DFT results

At the r2SCAN meta-GGA level, B2 CoFe [Pm-3m] (remark: without LO-TO splitting) shows a top optical phonon of 276 cm⁻¹.
At the DFT (PBE) level, AlSc$_2$N$_3$ [I4/mmm, no. 139] ((110) in-plane biaxial strain of -1.2%) (remark: without LO-TO splitting) shows a top optical phonon of 721 cm⁻¹.
According to SevenNet-0+D3(BJ) (machine-learned potential), rocksalt SrO [Fm$\bar{3}$m, no. 225] (P = 10 GPa) (remark: without LO-TO splitting) has a top optical phonon of 262 cm⁻¹. Experiment gives SrO (Fm-3m) at ambient pressure a highest zone-centre phonon of 227 cm⁻¹ (infrared dielectric response).
According to PET-OMat-S+D3(BJ) (machine-learned potential), Sc2YInN4 [Pmm2] (remark: without LO-TO splitting) has a top optical phonon of 594 cm⁻¹.